Crystal, Symmetry, System, observed, Theory, Remark, Result
Zn16GaZr18N36, P3m1, -, -, r2SCAN, -, shear modulus of elasticity 83 GPa; modulus of elasticity 217 GPa
rubidium orthovanadate, Pnma, -, -, HSE06, -, calculated min. direct gap 5.50 eV; calculated energy gap including spin-orbit interaction 5.50 eV
Cu2LaNdO2Se2, Pmma, -, -, HSE06, -, V/N 18.0 Å^3/atom
GeSiB6, Imma, -, -, r2SCAN, -, enthalpy of formation -0.03 eV atom⁻¹
Ag6BiCO11, Cc, -, -, r²SCAN+rVV10, -, calculated bandgap 0.00 eV
Be7Cu16Ge8PbTe32, P1, -, -, HSEsol, -, enthalpy of formation -0.24 eV atom⁻¹
Li6N6UZr2, P-31m, -, -, r2SCAN, -, shear modulus of elasticity 94 GPa; modulus of elasticity 229 GPa
thallium(I) oxalate, Pbam, (201) face, -, r²SCAN+rVV10, -, specific surface energy 0.27 J m-2
O10PtSi4Sr, P4/ncc, -, -, HSE06, -, magnetic moment 0.00 μB per atom
Cr3Mn10Si5, I4mm, -, -, r2SCAN, -, V/N 12.8 Å^3/atom
Mg2S3Sb2Yb4, P-3m1, -, -, HSE06, -, calculated min. direct gap 1.37 eV
H3Rb3S2Se, P2_1/m, -, -, r²SCAN+rVV10, -, V/N 26.4 Å^3/atom
Ho2Ni2Cu, Immm, -, -, r2SCAN, -, ρ_calc 9.84 g/cm³; formation energy ΔEcp relative to the most competing phases -7 meV atom⁻¹; DOS(EF) 0.52 per eV per atom
CuS8Sn4, F-43m, -, -, r2SCAN, -, magnetic moment 0.00 μB per atom
gallium ferrite, R-3, -, FeGaO3 (Pna21): band gap 2.3 eV (approximate value), HSE06, -, calculated bandgap 3.43 eV
barium metaniobate, C222_1, -, "band gap 3.77 eV (powder, diffuse reflectance)", HSE06, -, calculated bandgap 4.45 eV
sodium cuprate(III), C2/m, -, -, HSE06, -, magnetic moment 0.00 μB per atom
Mg2NiO3, P6_3/mmc, -, -, r²SCAN+U, -, V/N 9.3 Å^3/atom
Dy3Ga3O12Sc2, P1, -, -, r2SCAN, 4f levels left out, calculated bandgap 5.15 eV
Hf6W3Mo2Re6Zn, R-3m, -, -, r2SCAN, -, shear modulus of elasticity 91 GPa; modulus of elasticity 241 GPa
manganese molybdate, Cmcm, -, -, r²SCAN+U, -, maximum atomic magnetic moment μ_max 4.18 μB; Js 0.00 T; min(E_non-FM) − EFM -7 meV per magnetic atom
Au3CuSc4, Im-3m, -, -, r2SCAN, -, compression modulus 112 GPa
MoO6RbSb, Ima2, -, -, r2SCAN, -, enthalpy of formation -1.97 eV atom⁻¹
Ca2NF, I41/amd, -, -, evGW0, -, calculated bandgap 3.57 eV
BaNb3Te3, P6_3/m, -, -, r²SCAN+rVV10, -, enthalpy of formation -0.88 eV atom⁻¹
tungsten trioxide, I-42d, (111) face, -, r2SCAN, -, specific surface energy 0.72 J m-2
AlS2, P-4m2, -, -, optB86b-vdW, -, magnetic moment 0.00 μB per atom
ordered Mg0.25Cd0.75Te, P-43m, -, -, HSE06, -, calculated bandgap 1.99 eV
Na2Ca(CO3)2, P-4, (001) surface, -, r2SCAN, -, VBM depth below vacuum 5.25 eV
Sr2Rh2Zn, P-3m1, -, -, r²SCAN+rVV10, -, magnetic moment 0.00 μB per atom
Lu3Pt3Ti2, P6_3/mcm, species: H2 O2, -, r2SCAN, -, −ΔE_rxn for H2 uptake 1.84 eV per molecule; relative mass taken up as H2 in the first step 0.11 %; −ΔE_rxn for O2 uptake 12.28 eV per molecule; relative mass taken up as O2 in the first step 1.3 %
Cl12H10N2S16ThW6, P-1, -, -, HSE06+D3, -, calculated min. direct gap 3.04 eV; calculated energy gap including spin-orbit interaction 2.89 eV; ρ_calc 4.23 g/cm³; formation energy ΔEcp relative to the most competing phases 150 meV atom⁻¹